Computed values

Sn2Rb2O3 (space group #12) by PBE => formation energy -1.41 eV per atom
Hg4Sc3C (space group #71) by r2SCAN => magnetic moment 0.12 μB per atom
MgCuLiF6 (space group #163) by r2SCAN => density 3.86 g/cm³, cohesive energy 4.09 eV/atom
IrRhCoMn (space group #123) by r2SCAN => volume 13.3 Å³ per atom
Pb2FeRuO6 (space group R3) by r2SCAN+rVV10 => magnetic moment 0.00 μB per atom
matlockite-type BaIF by an optimally tuned hybrid (PBE-based) => tuned share of exact exchange at short range 47.1 %, spread of the Wannier function that it's tuned on 3.02 Å²
Fe2AgOF5 (space group #44), element: Fe by r2SCAN+U+V (U and V by linear response) => largest moment of an atom by r2SCAN+U+V 3.89 μB
Bi2TeSe2 (space group #160) by HSE06 => calculated band gap 0.80 eV; vs measured: Bi2TeSe2 (alloy, R-3m): band gap 0.25 eV (ARPES at 10-80 K)
Na5WO4N (space group Cmc21) by r2SCAN+rVV10 => volume 13.4 Å³ per atom
Fe2Sr2OS2F2 (space group #139) by r2SCAN => formation energy -2.38 eV per atom
TaV3Fe2B4 (space group Amm2) by r2SCAN => magnetic moment 0.00 μB per atom
CoTaTi (space group #70) by PBE => shear modulus 39 GPa, Young's modulus 109 GPa
CdNaRbO2 (space group #119) by r2SCAN => density 4.52 g/cm³, energy above competing phases 96 meV/atom, cohesive energy 2.93 eV/atom
AsCl5 (space group #59) by rev-vdW-DF2 => magnetic moment 0.00 μB per atom
Na3EuCl6 (space group R-3) by r2SCAN (remark: the magnetic order is undecided) => magnetic moment 0.60 μB per atom
NaKSeS (space group #186) by r2SCAN+rVV10 => magnetic moment 0.00 μB per atom